Calculated properties

Formula & Space group & System & measured & Method & Remark & Result \\
\hline
Ba4SbI4Cl & Immm, No. 71 & - & - & r2SCAN & doubtful: the cell and its end members may not have kept one structure & energy of mixing from Ba4SbI5 and Ba4SbCl5 in the C2/m structure 19.30 meV/atom \\
Mg2Cd2Zn2Te5S & C2 & - & - & HSE06 & - & computed band gap 2.03 eV \\
MgCN2 (magnesium cyanamide) & C2/m, No. 12 & - & - & WC & - & computed band gap 3.71 eV \\
Ca3Cd2Cu2As4 & P-3m1, No. 164 & (11-20) in-plane biaxial strain of -1.5% & - & r2SCAN & - & strain normal to the (11-20) plane 0.832 % \\
Be2SbN3 & Cmc21, No. 36 & - & - & PBEsol & - & transverse speed of sound in a polycrystal 4.737 km/s; elastic Debye temperature 733.2 K \\
CsRb2WO3F3 & R3, No. 146 & - & - & PBEsol & - & static permittivity 7.9 \\
K3Na6As2P & Immm, No. 71 & +3% biaxial strain in (010), no Poisson relaxation & - & HSE06 & - & lowest optical phonon at the zone centre (negative if imaginary) 33.12 cm⁻¹ \\
SiGe & C2/m, No. 12 & at 2 gigapascals & Si0.5Ge0.5 (diamond-type random alloy, Fd-3m): highest zone-centre phonon = 490 cm⁻¹ (film, 300 K, Raman scattering) & GFN1-xTB (tight binding) & without LO-TO splitting & top optical phonon 437 cm⁻¹ \\
MgLaRhSi2 & I-4m2 & - & - & MACE-MPA-0 (machine-learned potential) & without LO-TO splitting & top optical phonon 367 cm⁻¹ \\
SnSbTe3 & P21/m & on the lattice of GeSbTe3 & - & r2SCAN+rVV10 & without LO-TO splitting & top optical phonon 183 cm⁻¹ \\
Hf2PdAu & Fm-3m & - & - & HSE12s & - & elastic constant C44 40.82 GPa; Poisson's ratio (Hill average) 0.429 \\
CaCdSi & P4/nmm & - & - & PBEsol & - & elastic constant C33 108.1 GPa; elastic constant C44 34.87 GPa; Drude plasma energy (mean over directions) 2.281 eV; Drude plasma energy (in the basal plane) 2.576 eV; Drude plasma energy (along c) 1.526 eV; resistivity times mean free path, ρλ (mean over directions) 44.62 10⁻¹⁶ Ω m² \\
MnWF6 & R-3, No. 148 & - & - & HSE06 & - & largest spin moment on one atom 4.476 μB \\
Cd4HgSSe4 & R3m, No. 160 & - & - & r2SCAN & - & lowest optical phonon at the zone centre (negative if imaginary) 19.22 cm⁻¹ \\
Cd2HgSeTe2 & P1, No. 1 & - & - & PBEsol & doubtful: it relaxed to a cell whose proportions differ from the given one's by over 8% & volume 32.2 Å³ per atom \\
MgZnSn2O6 & Imm2, No. 44 & - & - & B3LYP & - & transverse speed of sound in a polycrystal 2.629 km/s; elastic Debye temperature 341.2 K \\